Computed values

With WC, we obtain for CdZn4S4Te (space group R3m) (+1% biaxial strain in the (0001) plane) a theoretical electronic band gap of 0.22 eV.

Calculations on ordered Sn0.5Si0.5O2 (space group Cmmm) with GW (G₀W₀@LDA) yield a theoretical electronic band gap of 3.84 eV.

With r2SCAN meta-GGA, we obtain for HfAg5Sn2 (space group Pmm2) (+1% biaxial strain in the (100) plane) a theoretical electronic band gap of 0.00 eV.

With PBEsol0, we obtain for CsPbBr2Cl (space group P4/mmm) (+1.6% biaxial strain in the (100) plane) a theoretical electronic band gap of 3.24 eV. Measurements on unstrained CsPbBr2Cl (alloy, Pnma) find a band gap of 2.59 eV.

Calculations on tistarite (titanium(III) oxide) (+0.5% biaxial strain in the (10-10) plane) with r2SCAN meta-GGA yield a theoretical electronic band gap of 0.00 eV. In experiments on unstrained Ti2O3 (corundum, R-3c), the band gap is 0.2 eV (optical conductivity).

Calculations on W4S7Se (space group P3m1) (+5.4% shear strain between [1-100] and [0001]) with PBE0@PBE (remark: doubtful: the k-points may have missed a band edge, or a crossing of bands) yield a theoretical electronic band gap of 1.84 eV.

With HSE06 hybrid DFT, we obtain for MnSiN2 (manganese silicon nitride) (space group Pna21) (no spin) a theoretical electronic band gap of 0.00 eV. Experimentally, MnSiN2 (Pna21) has a band gap of 3.5 eV (powder, diffuse reflectance).

With HSE06@PBE, we obtain for SeBr (space group Aea2) (+0.8% biaxial strain in the (010) plane) a theoretical electronic band gap of 1.61 eV.

With DFT (PBE), we obtain for BiCoO3 (bismuth cobaltite) (space group P4mm) (at 6 GPa) a theoretical electronic band gap of 0.00 eV. When BiCoO3 (tetragonal perovskite, P4mm) at ambient pressure is measured, the band gap is 1.7 eV (powder, soft X-ray emission and absorption).

With GW (G₀W₀@PBEsol), we obtain for stishovite (SiO2) (space group P42/mnm) a theoretical electronic band gap of 7.79 eV. Experimentally, SiO2 (P42/mnm) has an optical gap of 8.75 eV (single crystal, 290 K, optical absorption threshold).

Calculations on TaVC2 (space group P-6m2) (at 3 GPa) with r2SCAN+rVV10 yield a theoretical electronic band gap of 0.00 eV.

With r2SCAN+rVV10+SOC, we obtain for ordered Si1.5Ge0.5C (space group P3m1) a theoretical electronic band gap of 0.00 eV.